Calculated properties

1. Ca5Au2 (C2/c): DFT (PBEsol) volume per atom 30.6 Å³ per atom; vs measured: volume = 31.50 Å³/atom (diffraction)
2. NiCo₂Fe₅ (R3m), (0001)-plane biaxial strain: +3.6%: DFT (PBEsol) volume per atom 11.6 Å³ per atom
3. Ni₄Pt₄Fe (I4/mmm), uniaxially strained by -0.8% along [100]: DFT (PBEsol) volume per atom 12.6 Å³ per atom
4. HgCd₂O₃ (Imm2): MACE-MPA-0 (machine-learned potential) volume per atom 17.7 Å³ per atom
5. TaHfBa₂O₆ (P4/mmm): MACE-MPA-0 (machine-learned potential) volume per atom 14.5 Å³ per atom
6. Tl₃SeO₄F (I4/mcm), uniaxially strained by -1.2% along [001]: CHGNet 0.3.0 (machine-learned potential) volume per atom 20.2 Å³ per atom
7. C₂N₂Se (Pbca): CHGNet 0.3.0+D3(BJ) (machine-learned potential) (remark: doubtful: it relaxed to a cell whose proportions differ from the given one's by over 8%) volume per atom 17.7 Å³ per atom; vs measured: volume = 20.38 Å³/atom (diffraction)
8. InFe₃ (Pm-3n): PET-OMat-S (machine-learned potential) volume per atom 14.0 Å³ per atom
9. NiCo₈Ru₂ (C2/m): DFT (r2SCAN) volume per atom 11.5 Å³ per atom
10. Mn₃CoFe₂ (P2/m), 8 GPa: PET-OMat-S (machine-learned potential) volume per atom 10.2 Å³ per atom
11. HgPbCs₂Cl₆ (Fm-3m), uniaxially strained by -2.4% along [111]: hybrid DFT (HSE06) volume per atom 33.3 Å³ per atom
12. Al₃Ru₃WTi (Pmm2): PET-MAD-S 1.6 (machine-learned potential) volume per atom 14.5 Å³ per atom
13. Zr₄N₃ (C2/m): PET-MAD-S 1.6 (machine-learned potential) volume per atom 14.0 Å³ per atom
14. Zr₃Mg₅ (I4/mmm), (001)-plane biaxial strain: -1.5%: MACE-MPA-0 (machine-learned potential) volume per atom 22.1 Å³ per atom
15. 21R-SiC (R3m), uniaxially strained by -3% along [1-100]: Tersoff (force field) volume per atom 10.2 Å³ per atom; vs measured: unstrained SiC (P3m1): volume = 10.33 Å³/atom (diffraction)
16. WV (Cmmm): DFT (r2SCAN) volume per atom 14.6 Å³ per atom
17. HgScMg₂ (I4/mmm): PET-OMat-S (machine-learned potential) volume per atom 21.9 Å³ per atom
18. BiSr₂SbO₄BrCl (Pm): DFT (r2SCAN) volume per atom 22.2 Å³ per atom
19. Zn₂SrO₃ (Immm): DFT (r2SCAN) volume per atom 12.3 Å³ per atom
20. LuZr4In (Cmmm): HSE12s+SOC volume per atom 24.3 Å³ per atom
21. inverse perovskite InSc₃N, 1.5 GPa: DFT-LDA volume per atom 16.6 Å³ per atom; vs measured: InSc3N (Pm-3m) at ambient pressure: volume = 17.60 Å³/atom (diffraction)
22. Pd₄Lu (I4/m): hybrid DFT (HSE06) volume per atom 16.6 Å³ per atom
23. In₂Au (Fm-3m), (110)-plane biaxial strain: +3%: SCAN volume per atom 23.3 Å³ per atom; vs measured: unstrained In2Au (Fm-3m): volume = 22.91 Å³/atom (diffraction)
24. NbS2H (R3m): HSE06+D3(BJ) volume per atom 14.0 Å³ per atom
25. Cu₂CaAs₂ (P4/nmm): DFT (r2SCAN) volume per atom 17.6 Å³ per atom
26. HfAlIr2 (Fm-3m): CHGNet 0.3.0 (machine-learned potential) volume per atom 15.9 Å³ per atom
27. C₁₆H₁₀ZnN₄S₄ (C2): rVV10 volume per atom 11.9 Å³ per atom
28. ScNaS₂ (P6₃/mmc): DFT (r2SCAN) volume per atom 20.3 Å³ per atom
29. GeS₂ (P4₂/nmc): HSE06+D3(BJ) volume per atom 21.3 Å³ per atom; vs measured: GeS2 (I-42d): volume = 22.88 Å³/atom (diffraction)
30. C₄H₆I₂N₂Zn (Cmcm), 0.5 GPa: SevenNet-0+D3(BJ) (machine-learned potential) volume per atom 15.1 Å³ per atom; vs measured: C4H6I2N2Zn (Cmcm) at ambient pressure: volume = 17.37 Å³/atom (220 K, diffraction)
31. C₂₂H₁₂N₂O₂S (P-1), 2 GPa: r²SCAN+D3(BJ) volume per atom 8.9 Å³ per atom; vs measured: C22H12N2O2S (P-1) at ambient pressure: volume = 10.21 Å³/atom (173 K, diffraction)
32. C₂Cl₃N (Cmc2₁), 3 GPa: rVV10 volume per atom 17.1 Å³ per atom